Calculated properties

Compound	Space group	Case	Theory	Calculated Eg [eV]	lab value
SnMgN2	P3m1	pressurized to 10 GPa	HSE06 hybrid DFT	1.06	SnMgN2 (alloy, Fm-3m) at ambient pressure: band gap = 2.3 eV